iron (space group #225) | DFT (LDA) | cell volume per atom 9.6 A^3/atom [experimental value: volume = 11.58 Å³/atom (diffraction)]
S6VW2 (space group #8) | rev-vdW-DF2 | cell volume per atom 17.5 A^3/atom
AuRhSe2 (space group #194) | PET-OMAD-S (machine-learned potential) | cell volume per atom 21.4 A^3/atom
Cs3Li3As2 (space group R-3m) | DFT-PBEsol | cell volume per atom 32.8 A^3/atom
Cl6InNa3 (space group #146) | DFT-PBEsol | cell volume per atom 24.8 A^3/atom
YbAu2 (space group Fd-3m) | r2SCAN-L | cell volume per atom 21.0 A^3/atom [experimental value: YbAu2 (I4/mmm): volume = 19.53 Å³/atom (diffraction)]
CoNi6Si7 (space group #123), (100) biaxial strain, ε = -0.5% | DFT (r2SCAN) | cell volume per atom 10.8 A^3/atom
HfMnRhFe (space group F-43m) | DFT-PBEsol | cell volume per atom 14.1 A^3/atom
Nb3Rh4V (space group #139) | PET-OMat-S (machine-learned potential) | cell volume per atom 15.5 A^3/atom
Sr3V2O8 (space group R-3m) | CHGNet 0.3.0 (machine-learned potential) | cell volume per atom 14.7 A^3/atom [experimental value: volume = 14.10 Å³/atom (diffraction)]
Hg3SSe2 (space group P3m1), -1% uniaxial strain along [0001] | DFT (r2SCAN) | cell volume per atom 28.4 A^3/atom
Rh7Ti (space group #225) | r2SCAN+SOC | cell volume per atom 13.8 A^3/atom
InPd5 (space group #65) | DFT-PBEsol | cell volume per atom 15.2 A^3/atom
CdClCs2I3 (space group #71) | hybrid DFT (HSE06) | cell volume per atom 44.7 A^3/atom
Al5NiPdSr (space group #44) | hybrid DFT (HSE06) | cell volume per atom 18.2 A^3/atom
C4H8N2O2Se (space group #2) | r2SCAN+rVV10 | cell volume per atom 9.5 A^3/atom
niobium monosulfide (space group #187), (10-10) biaxial strain, ε = +2% | DFT (r2SCAN) | cell volume per atom 16.0 A^3/atom [experimental value: unstrained NbS (P-6m2): volume = 15.55 Å³/atom (diffraction)]
AlCu4InSc6 (space group #65) | DFT (r2SCAN) | cell volume per atom 18.4 A^3/atom
CGa2V6 (space group #139) | DFT-PBEsol | cell volume per atom 12.6 A^3/atom
HfInPd2 (space group #123), uniaxial [100] strain of -1.5% | PET-OMat-S (machine-learned potential) | cell volume per atom 18.5 A^3/atom
AgInGa5 (space group P4/mmm), -1.2% biaxial strain in the (110) plane | DFT (r2SCAN) | cell volume per atom 19.7 A^3/atom
LuAsO4 (space group I41/amd) | MACE-MPA-0+D3(BJ) (machine-learned potential) | cell volume per atom 12.7 A^3/atom [experimental value: volume = 12.53 Å³/atom (diffraction)]
ordered PbS0.75Te0.25 (space group #12) | DFT (r2SCAN) | cell volume per atom 28.5 A^3/atom
CoMnNi2 (space group #47) | DFT-PBEsol | cell volume per atom 10.7 A^3/atom